Calculated properties

## Er2 N1 O1 (No. 166)
BEEF-vdW results
remark: not the ground state
density of states within about 0.2 eV of the Fermi energy: 2.514 states/eV per atom
average v_F: 0.459 10⁵ m/s
spin polarisation of the electronic states near the Fermi level: -97.44 %
maximum site-projected spin moment: 2.507 μ_B

## Ti3Fe3CN5 (P3m1)
r²SCAN results
remark: doubtful: the run may have ended in a false, metastable or unconverged electronic or spin state
crystal density: 6.022 g cm⁻³
average nearest-neighbor distance ⟨d_NN⟩: 2.052 Å
length of lattice vector a: 2.973 Å
lattice parameter c: 14.17 Å
mean bond length between the Fe site and its 6 nearest neighbours: 2.061 Å

## KYO2 (P63/mmc), at 10 GPa
GGA-PBEsol results
theoretical E_gap: 4.1 eV

## monoclinic NbTe₂ (No. 12), biaxially strained by +4.5% in the (010) plane
MS-B86bl results
density of states within about 0.2 eV of the Fermi energy: 0.442 states/eV per atom

## C₁₀H₁₀O₄Te₂ (No. 2), under 1.5 GPa
r2SCAN+D3(BJ) results
atomic volume: 10 Å³ per atom

## P1 W1 (No. 194)
AM05 results
remark: doubtful: it includes the strain energy of another functional's geometry
E_f: 0.3 eV per atom

## C1 Ru1 Ti2 (No. 194)
OFR2 results
theoretical E_gap: 0.0 eV

## Pd8Ni3Pt (P1), -1.6% uniaxial strain along [100]
HSE results
net spin moment: 0.5 μ_B/atom

## Mn6S3SeTe2 (Cm)
GGA-PBEsol results
crystal density: 4.309 g cm⁻³
average nearest-neighbor distance ⟨d_NN⟩: 2.456 Å
length of lattice vector a: 15.17 Å
lattice constant b: 4.082 Å
lattice parameter c: 9.814 Å
β (conventional cell): 105.5 °

## Ag2 Al5 Cu2 Ni1 (No. 8)
HSE03 results
density of states within about 0.2 eV of the Fermi energy: 0.210 states/eV per atom

## Ba2LuTaO6 (P4/mmm)
r²SCAN results
remark: doubtful
m_e*: 0.50 mₑ

## Br2 Pb3 Te2 (No. 12)
r²SCAN results
d_min(Pb–first shell): 3.047 Å
largest Pb–ligand distance in the first coordination shell: 3.341 Å

## B1 NbC, biaxially strained by +0.8% in the (110) plane
HSE results
theoretical E_gap: 0.0 eV
lab value: unstrained NbC (Fm-3m): band gap = 0 eV (a metal, no gap)

## Al2 Fe1 Hf2 Ir2 Ni1 (No. 115)
GGA-PBEsol results
density of states within about 0.2 eV of the Fermi energy: 0.481 states/eV per atom
spin polarisation of the electronic states near the Fermi level: 25.36 %
polycrystalline shear modulus in the Voigt-Reuss-Hill approximation: 68.66 GPa
Hill-averaged Young's modulus: 185.7 GPa
C11: 320.6 GPa
C12: 121.3 GPa

## Ni7 Sn3 (No. 12)
HSE results
density of states within about 0.2 eV of the Fermi energy: 0.343 states/eV per atom

## Re1 V8 (No. 139)
GGA-PBEsol results
lowest zone-center optical phonon frequency (negative if imaginary): 135.7 cm^-1

## rocksalt NpSb
HSE12s results
theoretical E_gap: 0.0 eV

## Al1 Mg1 Ni2 (No. 194)
mBEEF results
atomic volume: 14 Å³ per atom

## Gd1 La6 Se8 (No. 225)
HSE results
net spin moment: 0.5 μ_B/atom

## C₆H₁₀O₃ (No. 145), under 2 GPa
rVV10 results
lowest zone-center optical phonon frequency (negative if imaginary): 40.26 cm^-1

## Nb1 Ni2 Rh1 (No. 123)
HSE results
E_f: -0.4 eV per atom

## Zr3Co3Zn2Hg (Amm2), -3% biaxial strain in the (001) plane
GGA-PBEsol results
largest Zr–ligand distance in the first coordination shell: 3.211 Å
lattice strain Δd/d_0 of the (001) planes: 4.126 %

## Ga4SnSb2Te (Fmm2), +2.4% biaxial strain in the (001) plane
r2SCAN+D3(BJ) results
atomic volume: 30 Å³ per atom

## Eu1 Ni1 (No. 63)
optPBE-vdW results
net spin moment: 3.5 μ_B/atom